Within HSE06, CaSn2N2 [P-3m1, no. 164] is found to have a calculated min. direct gap of 2.20 eV, a calculated density of 5.62 g/cm^3 and an energy above the lowest-energy combination of other phases of 96 meV atom⁻¹. Cd2SeBr2 [I-4m2, no. 119] was studied in HSE06+D3, where its calculated min. direct gap equals 2.68 eV, its calculated density equals 5.06 g/cm^3 and its energy above the lowest-energy combination of other phases equals 48 meV atom⁻¹. AlPS4 (aluminum thiophosphate) [I-4, no. 82] was studied in HSE06, where its calculated min. direct gap equals 3.73 eV. Within HSE06, orthorhombic perovskite barium cerate [Pnma, no. 62] is found to have a calculated min. direct gap of 4.13 eV. Measurements on it find a band gap of 3.2 eV (perovskite). AlPO4 (aluminum phosphate) [C222_1, no. 20] was studied in r²SCAN+rVV10, where its calculated min. direct gap equals 6.31 eV. Within HSE06, ScGaF6 [R-3, no. 148] is found to have a calculated min. direct gap of 9.30 eV. AgAuO2 [P2_1/c, no. 14] was studied in HSE06, where its calculated min. direct gap equals 2.21 eV, its calculated density equals 9.46 g/cm^3 and its energy above the lowest-energy combination of other phases equals -16 meV atom⁻¹. Within HSE06, K3AuGe4 [Pmmn, no. 59] is found to have a calculated min. direct gap of 1.32 eV. Within r2SCAN, Li2HfF6 [P-31m] is found to have a calculated min. direct gap of 8.41 eV. RbHgF3 [P21/m] was studied in r2SCAN, where its calculated min. direct gap equals 2.89 eV. Within HSE06, K2Ga2As2O7 [P-31c, no. 163] is found to have a calculated min. direct gap of 5.37 eV. Within HSE06, Zn2AuAlSe4 [I-4, no. 82] is found to have a calculated min. direct gap of 1.60 eV. Within HSE06, Mg2AsI [R-3m] is found to have a calculated min. direct gap of 2.92 eV. Within HSE06, La2(CN2)F4 [R-3m, no. 166] is found to have a calculated min. direct gap of 4.93 eV. HgIBr (mercury(II) bromide iodide) [Cc, no. 9] was studied in HSE06, where its calculated min. direct gap equals 2.27 eV. In the lab, HgIBr (alloy, Cmc21) shows a band gap of 2.7 eV (approximate absorption edge from UV-vis diffuse reflectance). KCuTe [P6_3/mmc, no. 194] was studied in HSE06, where its calculated min. direct gap equals 1.65 eV.